Calculated properties

gas-phase oxidative addition Ru(cymene) + SiH2Cl2 → RuH(SiHCl2)(cymene), cymene: p-cymene by ωB97X-V → first reactant's Hirshfeld charge on ruthenium 0.19 e
amorphous InGaZnO4 of low density (4.75 g/cm³), O atom (bonded to 2 In, 1 Ga and 1 Zn; 2.84 Å from the defect) at an O vacancy holding one H (charge +1; as H on metal; the missing O was bonded to 2 In, 1 Ga and 1 Zn; nearest metals Zn at 2.1 Å, Ga at 2.2 Å, In at 2.6 Å, In at 2.7 Å and Ga at 3.3 Å) by DFT (r2SCAN) (remark: not checked against measurements; a learned potential made the glass; without the cell's charged background, about 0.2 eV higher per unit of positive charge; with the core hole its sign may differ) → ΔE_B(O 1s, initial state) with respect to the pristine-film O average 0.09 eV, initial-state O 1s core-level shift (CLS) from the same atom's binding energy in the pristine structure 0.12 eV
(0001)-oriented SiC (4H polytype) with one hydrogen atom bonded to each uppermost silicon atom, band of the skeletal bend at Mo bonded to Cl, two O and Si (mixed with the Mo-Cl stretch of Cl bonded to Mo; one mode per cell) at the reacting site after the step Si-H* + MoO2Cl2 → Si-MoO2Cl* + HCl, in-plane cell area of 1.0 nm² by rev-vdW-DF2 (remark: not checked against measurements; the product may have lower forms) → absolute IR intensity A per cell (E-field perpendicular to the surface) 3.2 km/mol
Rh–ligand bond breaking in Rh(CH₃C(CH₂)CH₃)(CO)₂* to produce Rh(CO)₂* + CH₃C(CH₂)CH₃* on the Al/Rh-terminated RhAl(110) slab by rev-vdW-DF2 (remark: this method puts whole depositions too far uphill) → energy change of the surface reaction, each species adsorbed on its own 0.15 eV
interstitial hydrogen near the interfaces of Si₃N₄ with the two polar faces of Al₀.₂₅Ga₀.₇₅N, 1.2 Å into the Al0.25Ga0.75N from interface 1, the metal face, (0001), of Al0.25Ga0.75N against Si3N4, bonded to 1 N at charge +1, bonded to 2 Al + 1 Ga at charge -1, Fermi level at the VBM of Al0.25Ga0.75N, against H2 molecules by hybrid DFT (HSE06) (remark: one site in one model; the H stays a proton, with its electrons on the stack's own atoms; not checked against measurements) → E_form(q = 0) 2.68 eV
ZnO (space group #186), (0001) I2 intrinsic stacking fault by DFT (r2SCAN) → dilatation normal to the fault plane 0.025 angstrom, change in electron potential energy across the fault in the direction of the cation face -0.168 eV
monoclinic HfO₂, defect pair of interstitial H and N replacing O, at the O site with 4 Hf neighbors (average distance 2.20 Å), spin moment 1 μB in the -1 charge state and 0 μB in the -2 charge state, with the -1 charge state in a metastable structure by HISS (remark: one charge is never the lowest (negative U); the pair isn't bound at some charges; such values missed their lab check) → vertical transition energy for radiative electron capture, initial charge state -1 0.99 eV, vertical optical transition energy for electron ionization at q = -2 5.01 eV
alpha-Al2O3 (space group R-3c), F on O's site next to F on O's site, charge 0, atom: Al with 4 O at 1.86 to 2.06 Å and 1 F at 2.41 Å, 2.4 Å from the defect by PBEsol ΔSCF on r2SCAN geometries (remark: such values missed their lab check, which had only other elements) → change in aluminum 2p binding energy from its perfect-crystal value -1.40 eV
MoCl₂Br₂⁻ + Br dissociation channel of electron attachment to an isolated MoCl₂Br₃ molecule by B2GP-PLYP-D3(BJ)//ωB97X-D3(BJ) (remark: not checked against measurements) → thermodynamic threshold (T = 0 K) -1.16 eV
amorphous multicomponent oxide with In, Ga and Zn cations in a mole ratio of 2:2:1, O atom (bonded to 2 Ga and 1 Zn at 1.82 to 1.99 Å), pristine, quenched model 7 by DFT (r2SCAN) (remark: such values missed their lab check; a learned potential made the glass) → ¹⁷O C_Q 5.09 MHz, quadrupolar asymmetry parameter η_Q 0.33
clean Ru(0001) surface, surface Ru atom (bonded to 9 Ru, and to C of the adsorbate; level with the adsorbate-free surface's top heavy atom) beside intact adsorbed HCHO, adsorbed at an areal density of 0.99/nm² by r2SCAN ΔSCF on r2SCAN+rVV10 geometries → Ru 3d5/2 core-level binding energy (CLBE, Fermi-level reference, aligned to one measured peak) 279.59 eV, ΔBE(Ru 3d5/2) vs. the substrate peak -0.40 eV, ΔBE_initial(Ru 3d5/2) vs. substrate peak -0.38 eV, final-state contribution to the Ru 3d5/2 core-level shift relative to the substrate peak -0.02 eV
Ca7Ni4Sn13 (space group P4/m) by DFT (r2SCAN) → cell parameter a 11.207 angstrom, unit-cell parameter c 4.590 angstrom; vs experiment: a = 11.2, c = 4.594 Å (diffraction)
Si(111), with one H on each top Si atom, then modified (added H: 3.5 per nm²), recoil ejection of SiH2 from the surface, kick along the outward normal to the group SiH2 as a whole, which has 2 Si-Si bonds to the surface and whose Si lies 0.94 Å below the highest atom, 1.15 nm² cell at 0 K by DFT (r2SCAN) (remark: this method missed its lab check on differences between elements' cohesive energies) → frozen-geometry removal energy E_rem of neutral SiH₂ 4.97 eV
amorphous multicomponent oxide with In, Ga and Zn cations in a mole ratio of 4:2:3, O atom (bonded to 1 In and 2 Ga; 3.23 Å from the defect) at an O vacancy holding two H (charge 0; as two H on metals; the missing O was bonded to 4 In; nearest metals In at 2.1 Å, In at 2.2 Å, In at 2.6 Å, In at 2.6 Å and In at 3.3 Å) by DFT (r2SCAN) (remark: such values missed their lab check; a learned potential made the glass) → ¹⁷O C_Q 4.71 MHz, quadrupolar asymmetry parameter η_Q 0.27
NiSi (space group #62), vacancy-assisted Y migration, at a Ni lattice site with a paired Ni vacancy, cell axes ordered b < a < c, rich limits bounded by the pure elements or by spontaneously forming vacancies, no competing compounds included by RPBE on r2SCAN geometries (remark: the same calculation in r2SCAN missed its lab check; diffusion in real samples may be far faster) → E_a for diffusion, equilibrium c_v, Ni-rich 2.40 eV, E_a for diffusion, equilibrium c_v, Si-rich 1.48 eV
a shorted capacitor of polar (Pca21) Hf0.5Zr0.5O2 (001) between W(110) electrodes, 8 cation planes thick, ordered alloy, bcc W strained to fit the film, abrupt single-domain model, polarization counted from cubic fluorite, with La in place of all the outermost cations and 1/2 O removed for each outermost cation at its top interface, polarized away from the top interface by RPBE on r2SCAN+rVV10 geometries (remark: not checked against measurements) → electric field across the film thickness (negative when opposing the polarisation) -1.9 MV/cm
SiF⁻ + O dissociation channel of electron attachment to an isolated SiOF molecule by CCSD(T)//ωB97X-D3(BJ) (remark: not checked against measurements) → thermodynamic threshold (T = 0 K) 4.79 eV
metathesis reaction MoCl₅ + AlH₃ → MoHCl₄ + AlH₂Cl in the gas phase by ωB97X-D3(BJ) → R_Mo–Cl (reacting bond in reactant 1) 2.28 angstrom, Mo-Cl Mayer BO (reacting bond, reactant 1) 1.13, first reactant's Hirshfeld charge on molybdenum 0.65 e, length of the reacting Al–H bond in the second reactant 1.59 angstrom, Mayer bond order (MBO) of the reactive Al–H bond in the second reactant 0.95, Hirshfeld partial charge on the Al atom of the second reactant 0.49 e
Sb substituted at the Ta position in non-crystalline Ta₂N, averaged over sites by RPBE on r2SCAN geometries (remark: not checked against measurements; a learned potential made the glass; only 1 site gave a value; sites were chosen for an easy hop of the host's atom) → energy barrier for hopping into an adjacent Ta vacancy 1.74 eV
CH₃CCH adsorbate on Si-terminated RhSi(011) with the MnP structure (lattice axes b < a < c) by RPBE//rev-vdW-DF2 (remark: the same calculation in rev-vdW-DF2 missed its lab check) → adsorption energy E_ads (negative = bound) -1.30 eV, reaction energy of formation from gaseous CH₄ and gaseous H₂ 3.67 eV
a shorted capacitor of tetragonal (P4mm) PbTiO3 (001) between Ir-ended IrAl(001) electrodes, 17 cation planes thick, ending in TiO2, CsCl-type IrAl strained to fit the film, abrupt single-domain model, planes counted from the interface that the polarization points away from by r2SCAN+rVV10 (remark: not checked against measurements; the electrode is strained by up to 8.3%) → cation–anion polar displacement along the film normal in cation plane 1 0.26 angstrom, cation–anion polar displacement along the film normal in cation plane 2 0.36 angstrom, cation–anion polar displacement along the film normal in cation plane 3 0.29 angstrom, cation–anion polar displacement along the film normal in cation plane 4 0.38 angstrom, cation–anion polar displacement along the film normal in cation plane 5 0.29 angstrom, cation–anion polar displacement along the film normal in cation plane 6 0.38 angstrom
gas-phase reaction Zr(CF3)(NMe2)3 → Zr(CF3)(NMe2)2 + NMe2 by a collision-limit estimate on CCSD(T)//PBE0-D3(BJ) (remark: not checked against measurements; a species has a lower, rearranged form) → log10(k∞,max/s⁻¹) at 200 °C -22.8, log10(k∞,max/s⁻¹) at 300 °C -15.2, log10(k∞,max/s⁻¹) at 400 °C -10.0
wurtzite Al₀.₇₅Sc₀.₂₅N co-doped with Hf on 2.08% of cation sites and C on 2.08% of anion sites, unstressed, disorder represented by a single Al₃₅Sc₁₂HfCN₄₇ quasirandom cell by hybrid DFT (HSE06) (remark: this method missed its lab check) → calculated E_g (counting any defect levels) 3.95 eV
amorphous multicomponent oxide with In, Ga and Zn cations in a mole ratio of 1:3:2, Ga atom (neighbours O at 1.87, 1.89 and 1.90 Å; H at 1.56 Å; nearest metal Ga at 2.93 Å; 1.56 Å from the defect) at an O vacancy holding two H (charge +2; as one H on metal and a hydroxyl; the missing O was bonded to 1 In, 1 Ga and 2 Zn; nearest metals Ga at 1.7 Å, Zn at 2.1 Å, Zn at 2.3 Å, In at 2.8 Å and Ga at 3.5 Å) by DFT (r2SCAN) (remark: not checked against measurements; a learned potential made the glass; without the cell's charged background, about 0.2 eV higher per unit of positive charge; with the core hole its sign may differ) → ΔE_B(Ga 1s, initial state) with respect to the pristine-film Ga average 0.93 eV, initial-state Ga 1s core-level shift (CLS) from the same atom's binding energy in the pristine structure 0.35 eV
the Σ3 (112)[1-10] symmetric tilt grain boundary in fluorite NiSi2 by DFT (r2SCAN) (remark: not checked against measurements) → GB energy 0.637 J/m2, excess volume per area, ΔV/A 0.15 angstrom
GaN, interstitial Fe by DD-RSH-CAM (remark: a lower state may be missing; this method missed its lab check on levels) → ZPL energy for hole capture by the +1 charge state 2.70 eV, Franck–Condon relaxation energy on hole trapping by the +1 charge state 0.59 eV, average phonon energy ⟨ħω⟩ for hole trapping at a defect of charge +1 78 meV, S (Huang–Rhys, lower bound) for h⁺ capture at q = +1 7.5, classical barrier for nonradiative hole capture in charge state +1 1.89 eV, PL peak position for radiative hole capture by the +1 charge state 2.11 eV
oxygen vacancy in amorphous In–Ga–Zn–O (In:Ga:Zn = 2:3:1), structure 1, 174 atoms per cell, E_F = E_C, μ = ½E(O₂) by HISS (remark: a learned potential made the glass; not checked against measurements) → formation plus migration energy for long-range diffusion, from the lowest-energy site, charge state +2 4.84 eV
clean Rh(111) surface, C atom (bonded to H and C, and to 2 Rh of the surface; one of 2 alike) of intact adsorbed C2H2, adsorbed at an areal density of 1.01/nm² by PBEsol ΔSCF on r2SCAN+rVV10 geometries → C 1s core-level binding energy (CLBE, Fermi-level reference, aligned to one measured peak) 283.66 eV
reaction TiBr4(g) + 13/2 [Al(CH3)2Cl]2(g) + 13/2 H2(g) → Al3Ti(s) + 26/3 Al(CH3)3(g) + 4/3 AlBr3(g) + 13 HCl(g) by rev-vdW-DF2 (remark: this method missed its lab check, putting depositions too far uphill) → ΔE_rxn (electronic) 23.16 eV, Gibbs free energy change at 200 °C for gaseous reactants and products each at 1 bar 15.55 eV, Gibbs free energy change at 300 °C for gaseous reactants and products each at 1 bar 14.07 eV, Gibbs free energy change at 400 °C for gaseous reactants and products each at 1 bar 12.62 eV
clean Cu(111) surface, etch step SF6(g) → F (on 2 Cu) + F (on 3 Cu) + SF4 (on 1 Cu), where the SF4 is held only through its F, with no bond from its S to the surface (SF6 breaking its S-F bond), surface area of 0.88 nm² per cell by r2SCAN+rVV10 (remark: not checked against measurements; a structure isn't fully relaxed) → ΔE‡ relative to the adsorbed state 0.50 eV, apparent activation barrier relative to the separated reactants 0.23 eV, reverse barrier 2.33 eV, effective barrier, defined as the largest rise from any state to a later state 0.50 eV
SiOCH, modeled as methylated amorphous SiO₂ with 2.8 Si-CH₃ and 1.4 OH per nm², inhibitor layer of 1,3-diisopropylimidazol-2-ylidene (bound by IiPr + H* → C9H17N2*), A = 1.45 nm² per cell by rev-vdW-DF2//r2SCAN+rVV10 (remark: r2SCAN+rVV10 missed its lab check on layers' densities and losses; one more molecule would fit; one patch of a glass that a learned potential made; the slab may have a lower form) → saturation uptake per unit area, until sites run out or further molecules gain over 0.5 eV less than the first 0.7 molecules per nm²
CCl₂Br⁻ + H dissociation channel of electron attachment to an isolated CHCl₂Br molecule by CCSD(T)//ωB97X-D3(BJ) (remark: not checked against measurements) → thermodynamic threshold (T = 0 K) 1.79 eV